Calculations on ordered Ta₀.₅Nb₀.₅Co₂ (P3̄m1) (P-3m1 order with 62% unlike pairs) with PBEsol yield a net magnetic moment of 0.17 μB/atom.
With r2SCAN+rVV10, we obtain for AuNiSr₂ (P6₃/mmc) a volume of 31.8 Å³/atom.
Calculations on CsLaO₆Pb₂ (P4/mmm) with vdW-DF (remark: doubtful: it includes the strain energy of another functional's geometry) yield a formation energy of -1.67 eV/atom.
With mBEEF, we obtain for Fe10Ga5Si (Immm) a calculated band gap of 0.00 eV.
With OFR2, we obtain for BaAgPO4 (P-421m) a median energy of the optical transitions of 9.637 eV and an energy relative to the I-4 order of 57.11 meV/atom.
With r2SCAN, we obtain for BiCa₂O₆Ta (C2/m) a hole mass (harmonic mean over directions) of 0.574 m_e and an energy relative to the Amm2 structure of -125.6 meV/atom.
Calculations on Al₂OSc₆ (Fm3̄m) with PET-OMat-S (machine-learned potential) yield a longitudinal speed of sound in a polycrystal of 6.606 km/s, a transverse speed of sound in a polycrystal of 3.861 km/s and an elastic Debye temperature of 475.6 K.
With PET-MAD-S 1.6 (machine-learned potential), we obtain for CdPb₃S₄ (Pmn2₁) a formation energy of -0.68 eV/atom.
With r2SCAN+D3(BJ), we obtain for CTe2 (Ibam) a shear modulus (Hill average) of 4.24 GPa, a Young's modulus (Hill average) of 10.68 GPa and a Poisson's ratio (Hill average) of 0.259.
With MACE-MPA-0 (machine-learned potential), we obtain for cadmium titanate (I4/mcm) a volume of 11.5 Å³/atom. In the lab, CdTiO3 (Pna21) shows a volume of 11.03 Å³/atom (diffraction).
Calculations on AgGe₂Nb (P4/nmm) with PET-MAD-S 1.6 (machine-learned potential) yield a formation energy of -0.12 eV/atom.
Calculations on Hf2TaS2Se4 (P3m1) (+1.6% uniaxial strain along [0001]) with r2SCAN+rVV10 yield a density of states within about 0.2 eV of the Fermi level of 0.286 states/eV per atom, an energy relative to the unstrained cell of 0.548 meV/atom and a uniaxial stress, positive in tension of 0.553 GPa.
With PBEsol, we obtain for SnPtSe4 (Imma) a calculated smallest direct gap of 0.260 eV.
Calculations on Ag₂Al₃Ni (P3m1) with EAM (force field) (remark: doubtful: it relaxed to a cell whose proportions differ from the given one's by over 8%; without LO-TO splitting) yield a highest zone-center phonon frequency of 278 cm-1.
With PBEsol+SOC, we obtain for CrIr (P4/mmm) a net magnetic moment of 0.00 μB/atom.
With r2SCAN, we obtain for BGaIn₂Sb₄ (I4̄2m) a bulk modulus of 54 GPa.
Calculations on Au4In3Sb (Cmmm) with PET-OMat-S (machine-learned potential) yield a volume of 23.7 Å³/atom.
With PBEsol, we obtain for FeCo3Si2 (C2/m) a density of states within about 0.2 eV of the Fermi level of 0.900 states/eV per atom, a spin polarisation near the Fermi level of -35.17 % and a largest spin moment on one atom of 2.436 μB.
Calculations on O₇Sb₄Se (P1̄) with HSE06+D3(BJ) yield a calculated band gap of 0.71 eV.
Calculations on Ba₃IrO₆ (Fm3̄m) with PBEsol yield a formation energy of -2.05 eV/atom.
With r2SCAN, we obtain for CoCuNb₂ (I4/mmm) (-3% uniaxial strain along [110]) a volume of 14.2 Å³/atom.
Calculations on AgSbS2 (Pnma) with LDA (remark: doubtful: it includes the strain energy of another functional's geometry) yield a formation energy of -0.24 eV/atom. Experiment gives AgSbS2 (phase not stated) a formation enthalpy of -103 kJ/mol (298 K, EMF).
Calculations on C₃V₂Zr₂ (C2/m) with PET-OMAD-S (machine-learned potential) (remark: without LO-TO splitting) yield a highest zone-center phonon frequency of 683 cm-1.
With PBEsol, we obtain for AgSr₅ (P4/mmm) a volume of 43.3 Å³/atom.